{"formula": "ordered Cs0.5Na0.5GaH4", "sg": "R-3", "xc": "r²SCAN", "enthalpy of formation [eV atom⁻¹]": -0.22}
{"formula": "Cu2BeGeSe4", "sg": "I-42m", "xc": "HSE", "calculated band gap [eV]": 0.71}
{"formula": "Y3NiZn3Ge2(10-10)", "sg": "P-62m", "case": "NM calculation", "xc": "r²SCAN", "work function [eV]": 3.15}
{"formula": "MgPt8", "sg": "I4/mmm", "xc": "r²SCAN", "ρ [g/cm3]": 19.23, "decomposition energy ΔE_d (compound minus competing phases) [meV atom⁻¹]": 16, "cohesive energy per atom [eV atom⁻¹]": 5.53, "D(E_F) [per eV per atom]": 0.91}
{"formula": "Sc5MoN6", "sg": "P-1", "xc": "r²SCAN", "site magnetic moment (max.) [μB]": 0.61, "magnetisation μ_0M [T]": 0.00, "absolute DOS spin polarization at E_F [%]": 0.00, "E(lowest non-FM order) − E(FM) [meV per magnetic atom]": -186}
{"formula": "Mg4V2O9", "sg": "P-3c1", "xc": "r2SCAN+U", "shear modulus [GPa]": 74, "Young's modulus [GPa]": 194}
{"formula": "TlScMo2O8", "sg": "P-3m1", "xc": "HSE", "calculated band gap [eV]": 4.58}
{"formula": "HfB12", "sg": "Fm-3m", "case": "element: Hf", "xc": "r2SCAN, harmonic", "lowest optical phonon frequency ω_opt(Γ) in r2SCAN (< 0 if imaginary) [cm-1]": 162, "highest optical phonon frequency at the Gamma point calculated with r2SCAN without LO/TO splitting [cm-1]": 1112, "r2SCAN frequency of the softest cell-doubling mode (imaginary shown as negative) [cm-1]": 50, "largest imaginary phonon frequency (r2SCAN, given as negative, 0 if none) [cm-1]": 0, "maximum phonon frequency (r2SCAN) [cm-1]": 1112, "phonon DOS centroid (r2SCAN) [cm-1]": 636}
{"formula": "YAP (YAlO3)", "xc": "HSE06, with r2SCAN's spin-orbit correction", "calculated energy gap of the photodiode's absorbing layer [eV]": 7.42}
{"formula": "LiCoSbO4", "sg": "Imma", "case": "temperature: 300, mass of: Sb, mass: 58.9", "xc": "Boltzmann equation in r2SCAN, with Sb's mass set to 58.9", "remark": "without scattering by spins", "average lattice thermal conductivity at 300 K (BTE, r2SCAN) with the atomic mass of one element changed [W/(m K)]": 11.41, "phonon thermal conductivity κ_ph in the highest-κ direction at 300 K, from the Boltzmann equation with r2SCAN and a modified mass for one element [W/(m K)]": 14.24, "r2SCAN BTE phonon thermal conductivity κ_ph in the direction of poorest heat conduction at 300 K, with one element assigned a different mass [W/(m K)]": 9.70, "r2SCAN-BTE phonon thermal conductivity anisotropy factor (highest/lowest direction) at 300 K after changing the atomic mass of one element": 1.47, "isotopically pure average lattice thermal conductivity at 300 K (r2SCAN, BTE, one element's mass changed) [W/(m K)]": 11.48, "lattice thermal conductivity along the a axis at 300 K from the Boltzmann transport equation in r2SCAN with the atomic mass of one element changed [W/(m K)]": 10.30}
{"formula": "Mg2Ge3O8", "sg": "P4_332", "case": "element: O", "xc": "harmonic phonons in HSE06 (as a correction to r2SCAN's)", "lowest ω_opt(Γ) from HSE06 (< 0 if imaginary) [cm-1]": 123, "highest Γ-point phonon frequency without LO-TO splitting (HSE06) [cm-1]": 789, "HSE06 frequency of the lowest cell-doubling zone-boundary mode (imaginary modes shown as negative) [cm-1]": 70, "largest imaginary phonon frequency (HSE06, given as negative, 0 if none) [cm-1]": 0, "HSE06 maximum phonon frequency ω_max [cm-1]": 804, "mean phonon wavenumber at the HSE06 level [cm-1]": 434}
{"formula": "Sc2GeTe4", "sg": "C2/m", "case": "temperature: 300", "xc": "Boltzmann equation in r2SCAN", "orientation-averaged phonon thermal conductivity at 300 K from r²SCAN Boltzmann transport calculations [W/(m K)]": 0.96, "lattice thermal conductivity along the least conductive direction at 300 K (r2SCAN) [W/(m K)]": 0.67, "ratio of largest to smallest principal lattice thermal conductivity at 300 K from the phonon Boltzmann equation at the r²SCAN level": 1.91, "average phonon broadening relative to mode frequency at 300 K from the BTE with the r2SCAN functional [%]": 7.43, "wave-like tunneling fraction of the lattice thermal conductivity at 300 K from the Boltzmann transport equation with r2SCAN [%]": 21.48}
{"formula": "MgTi4N5", "sg": "C2/m", "xc": "r²SCAN", "⟨ε_2^inter⟩ (λ = 800–2500 nm)": 24.3, "mean absorption cross section per unit volume of a small sphere in water at wavelengths from 700 to 1350 nm [μm² per μm³]": 9.4, "mean absorption cross section per unit volume of a small sphere in water at wavelengths from 400 to 700 nm [μm² per μm³]": 27.2}
{"formula": "ordered Cd0.8Zn0.2Te", "sg": "I-4", "case": "temperature: 300", "xc": "r²SCAN", "lattice thermal conductivity along the most conductive direction at 300 K (BTE, r2SCAN) [W/(m K)]": 4.64, "average LTC at 300 K excluding isotope scattering, from r2SCAN Boltzmann transport calculations [W/(m K)]": 4.55, "4-phonon to total scattering rate ratio for heat-carrying modes (phonon BTE, r2SCAN, 300 K) [%]": 21.1, "phonon mean free path at which the normalized cumulative κ_L reaches 0.5 (BTE with r2SCAN, T = 300 K) [nm]": 178.1, "r2SCAN phonon thermal conductivity in the a direction at 300 K from Boltzmann transport theory [W/(m K)]": 4.64, "κ_lat,b (300 K, BTE, r2SCAN) [W/(m K)]": 4.64}
{"formula": "Sr5Nb4O15", "sg": "P-3c1", "xc": "r2SCAN+rVV10", "enthalpy of formation [eV atom⁻¹]": -3.28}
{"formula": "Ga2AlAs3", "sg": "I-4m2", "xc": "HSE", "calculated lowest direct bandgap [eV]": 1.82}
{"formula": "RbLiZnO2(105)", "sg": "I-4m2", "xc": "r2SCAN+rVV10", "remark": "may be polar", "surface energy γ [J/m²]": 0.77}
{"formula": "AlSe", "sg": "P6_3/mmc", "xc": "rev-vdW-DF2", "ρ [g/cm3]": 3.51, "decomposition energy ΔE_d (compound minus competing phases) [meV atom⁻¹]": -5}
{"formula": "HfSiO4", "sg": "I4_1/amd", "xc": "HSE", "κ_L along a at 300 K (HSE06, BTE) [W/(m K)]": 18.83, "b-axis lattice thermal conductivity at 300 K (HSE06, phonon BTE) [W/(m K)]": 18.83, "κ_L along c at 300 K (HSE06, phonon BTE) [W/(m K)]": 22.21, "thermal-conductivity-weighted median phonon mean free path at 300 K from HSE06 BTE calculations [nm]": 82.5, "directionally averaged lattice thermal conductivity κ_L of the isotopically pure crystal at 300 K from the HSE06 phonon BTE [W/(m K)]": 20.09, "fraction of the scattering of heat-carrying phonons arising from four-phonon (4ph) processes in an HSE06 Boltzmann transport calculation at 300 K [%]": 3.3, "experimental value": "thermal conductivity 11 W/(m K) (polycrystal, 295 K), thermal conductivity 13.3 W/(m K) (polycrystal, 97.6% dense, 303 K, laser flash and hot disk)"}
{"formula": "KBaBi2O6", "sg": "I-42m", "xc": "r²SCAN", "average volume per atom [Å^3/atom]": 15.6}
{"formula": "GeV3O9", "sg": "P42_12", "xc": "r2SCAN+U", "average volume per atom [Å^3/atom]": 13.1}
{"formula": "PaNi3", "sg": "P6_3/mmc", "xc": "r²SCAN", "calculated band gap [eV]": 0.00}
{"formula": "Cd2ZnTe2S", "sg": "Cmc2_1", "xc": "r2SCAN+rVV10", "average volume per atom [Å^3/atom]": 28.7}
{"formula": "MgHg2S3", "sg": "Imm2", "case": "temperature: 600, bands: hse06, carriers: electrons, doping: 19", "xc": "phonons at Γ and the response to a field (r2SCAN+rVV10)", "static relative permittivity supplied to AMSET": 14.0, "effective energy of the polar optical phonons [meV]": 24}
{"formula": "Au2(SeO3)2(SeO4)", "sg": "Cmc2_1", "xc": "r2SCAN with independent particles and HSE06's gap, where absorption reaches 1 per μm", "remark": "by direct transitions alone, 0.59 eV above the indirect gap", "E(α = 1 μm⁻¹) [eV]": 3.32}
{"formula": "alpha-MnAs", "sg": "P6_3/mmc", "xc": "r²SCAN", "transport spin polarization (negative if minority spins dominate) [%]": 53, "lowest Drude plasma frequency in any crystal direction [eV]": 4.95, "free-carrier plasma frequency along the direction where it is highest [eV]": 5.52, "ρλ figure of merit [10⁻¹⁶ Ω m²]": 13.3, "resistivity–mean free path product along the most favorable axis [10⁻¹⁶ Ω m²]": 11.6, "worst-axis ρλ product [10⁻¹⁶ Ω m²]": 14.3}
{"formula": "monoclinic AlNbO4", "case": "temperature: 300, mass of: Al, mass: 114.8", "xc": "Boltzmann equation in the hybrid HSE06, with Al's mass set to 114.8", "relative coherence contribution to the lattice thermal conductivity at 300 K (BTE, HSE06, mass of one element modified) [%]": 2.63, "Γ_4ph/Γ_total of heat-carrying modes (300 K, BTE, HSE06, modified mass for one element) [%]": 3.3, "κ_L-weighted median phonon MFP at 300 K (HSE06 BTE, one element's atomic mass modified) [nm]": 74.9, "a-axis lattice thermal conductivity at 300 K (BTE, HSE06, atomic mass of one element modified) [W/(m K)]": 11.84, "b-axis lattice thermal conductivity κ_lat at 300 K with mass substitution on one element (HSE06, phonon BTE) [W/(m K)]": 16.07, "κ_ph parallel to c at 300 K from the Peierls–Boltzmann equation at the HSE06 level, with one element assigned a different mass [W/(m K)]": 13.39}
{"formula": "BiReO4", "sg": "Cmcm", "xc": "r2SCAN+DMFT at 600 K with no U on the anions, paramagnetic, from the conductivity under 0.5 eV", "ħω_p (DMFT, σ(ω) integrated from 0 to 0.5 eV) [eV]": 3.47}
{"formula": "Ti2InN", "sg": "P63/mmc", "xc": "linear response in r2SCAN", "electron-phonon coupling constant λ": 0.44}
{"formula": "orthorhombic Ag3Sn", "xc": "r²SCAN", "enthalpy of formation [eV atom⁻¹]": 0.02, "experimental value": "formation enthalpy -18.76 kJ/mol (298.15 K, solid-state EMF at 327-427 K)"}
{"formula": "orthorhombic CaZrO3", "sg": "Pnma", "xc": "HSE", "average volume per atom [Å^3/atom]": 12.8, "experimental value": "volume 12.87 Å³/atom (diffraction)"}
{"formula": "Y6WO12", "sg": "R-3", "xc": "r²SCAN", "r2SCAN-calculated ε_inf": 4.21}